First-principles data

| compound | space group | theory | high-frequency dielectric constant ε_∞ (r2SCAN) | lab value |
|---|---|---|---|---|
| aluminium orthophosphate | P6422, no. 181 | r²SCAN | 2.20 | AlPO4 (P3221): electronic permittivity 2.32 (in the basal plane, optical value quoted from Weber's handbook) |
| ZnBe3P2N6 | P1, no. 1 | r²SCAN | 4.55 | - |
| Ba3SiO | Pnma, no. 62 | r²SCAN | 13.79 | - |
| GeO2 | Pa-3 | r²SCAN | 4.87 | GeO2 (P42/mnm): electronic permittivity 4.1 (in the basal plane) |
| niobium dioxide fluoride | Cmcm, no. 63 | r²SCAN | 3.71 | - |
| potassium cyanide | Cc, no. 9 | r²SCAN | 2.02 | - |
| NiAs-type magnesium selenide | - | r²SCAN | 5.85 | MgSe (rock salt, Fm-3m): electronic permittivity 5.9 |
| wurtzite ZnTe | P63mc | r²SCAN | 7.64 | ZnTe (F-43m): electronic permittivity 7.28 (300 K) |
| BaTe2O7 | Cmcm | r²SCAN | 3.99 | - |
| titanium(IV) oxide | Pn-3m, no. 224 | r²SCAN | 5.21 | TiO2 (rutile, P42/mnm): electronic permittivity 7.33 (low temperature) |
| wurtzite MgTe | P63mc | r²SCAN | 4.96 | - |
| Sr2PbTiO6 (strontium lead titanium oxide) | P21/c, no. 14 | r²SCAN | 5.27 | - |
| takedaite (tricalcium borate) | - | r²SCAN | 3.01 | - |
| AgSnF5·H2O | Pc, no. 7 | r²SCAN | 2.36 | - |
| Sr2O(O3) | Cmcm, no. 63 | r²SCAN | 3.08 | - |
| YAlB2O6 | C2/c | r²SCAN | 3.37 | - |
| Lu2B4O9 | P-1, no. 2 | r²SCAN | 3.43 | - |
| CsNaPdTe2 (cesium sodium palladium telluride) | Cmc21, no. 36 | r²SCAN | 7.12 | - |
| Si2O3NH | R3m | r²SCAN | 2.10 | - |
| xenotime-type scandium(III) phosphate | - | r²SCAN | 3.55 | - |
| strontium carbonate | Cmcm, no. 63 | r²SCAN | 2.26 | - |
| sodium metaniobate | I-42d, no. 122 | r²SCAN | 4.27 | - |
| CaGe2O5 | Pbam, no. 55 | r²SCAN | 3.66 | - |
| Ca2SnS4 (calcium tin sulfide) | P21/m, no. 11 | r²SCAN | 7.50 | - |